When the O6 Rh2 W1(0 0 1) surface (P42/mnm) (18.0 Å thick film) is calculated with r²SCAN+SOC, the VBM depth below vacuum is 4.30 eV.
When a freestanding sheet of Ge1 Se1 Te1 (P21/m) (1L nanosheet) is calculated with MACE-MPA-0 (machine-learned potential) (remark: doubtful: it includes the strain energy of another functional's geometry), the enthalpy of formation is -0.05 eV per atom.
In experiments on bulk SrPtAs (P63/mmc), the band gap is 0 eV (a metal, no gap). We ran hybrid DFT (HSE06) on the (100) surface of SrPtAs (I41md) (12.8 Å film) and found that its calculated E_gap is 0.00 eV.
When the Ag2 Al1(1 0 0) surface (P4/nmm) (10.0 Å thick film) is calculated with DFT-PBEsol, the WF is 4.29 eV.